DFT results

* YAlN2 in P-6m2: HSE06@PBE theoretical energy band gap 1.52 eV
* Zn4SSe2Te in I-4, +2.25% strain applied along the [100] axis: GLLB-SC theoretical energy band gap 2.00 eV
* hcp titanium, -2.4% biaxial strain in (10-10), no Poisson relaxation: DFT (LDA) theoretical energy band gap 0.00 eV [lab value: unstrained Ti (P63/mmc): band gap = 0 eV (a metal, no gap)]
* BaMnGe in P4/nmm, -2.4% biaxial strain in the (001) plane, other dimensions held: vdW-DF-cx theoretical energy band gap 0.00 eV
* GeSi2 in Cm, +1.5% strain applied along the [001] axis: DFT-PBE theoretical energy band gap 0.38 eV
* NaCl-type copper monochloride: DFT-HSE06 theoretical energy band gap 2.45 eV [lab value: CuCl (F-43m): band gap = 3.39 eV (2 K)]
* MoReS3Se in P3m1, +2.4% (0001) biaxial strain: DFT-PBE theoretical energy band gap 0.00 eV
* hexagonal tungsten(IV) sulfide: GW (G₀W₀@LDA) theoretical energy band gap 1.46 eV [lab value: band gap = 1.3 eV (single crystal, p-type)]
* LiAgCSe3 in Cc: DFT-HSE06 theoretical energy band gap 1.58 eV
* Sc5InN6 in P4/mmm: DFT-PBEsol (remark: doubtful: the gap is so narrow that the bands may be crossed or inverted) theoretical energy band gap 0.04 eV
* GeAl2HfO6 in P4/mmm: WC theoretical energy band gap 1.98 eV
* wurtzite GaN in P63mc, +4.5% shear strain between [1-100] and [0001]: HSE06@PBE theoretical energy band gap 3.08 eV [lab value: unstrained GaN (2H, P63mc): band gap = 3.4 eV]
* HfSi3O8 in P3: DFT-PBE theoretical energy band gap 5.01 eV
* alpha-trisilicon tetranitride in P31c, -0.5% (0001) biaxial strain: HSE06@PBE theoretical energy band gap 6.20 eV [lab value: unstrained Si3N4 (P31c): optical gap = 5.6 eV (powder, diffuse reflectance edge)]
* Fe3CoPdNi in Amm2, +1.5% strain along [001], no Poisson relaxation: DFT-PBEsol theoretical energy band gap 0.00 eV
* tricesium bismuthide in Fm-3m: GW (G₀W₀@PBE) theoretical energy band gap 1.16 eV [lab value: band gap = 0.55 eV (β)]
* B2 CuPd in Pm-3m: PW91 theoretical energy band gap 0.00 eV [lab value: band gap = 0 eV (metallic, no gap)]
* TiNb3 in P2/m: DFT-PBEsol theoretical energy band gap 0.00 eV
* MgZn4S4Se in R3m, +1.5% (10-10) biaxial strain: DFT-PBEsol theoretical energy band gap 1.41 eV
* beta-gallium monosulfide, initial structure: P63/mmc: HSE06@PBE theoretical energy band gap 2.23 eV [lab value: band gap = 2.5 eV]
* LaTaO4 in P-4m2: DFT-HSE06 theoretical energy band gap 3.52 eV
* BaAgAs in P63/mmc, -1.5% uniaxial strain along [0001]: DFT-PBE theoretical energy band gap 0.00 eV
* Ge2SbGaTe5 in P3m1, +2.4% biaxial strain in (0001), no Poisson relaxation: RPBE theoretical energy band gap 0.00 eV
* ordered In0.5Ga0.5S in R3m, same cell size and shape as InGaSe2: HSE06@PBE theoretical energy band gap 1.02 eV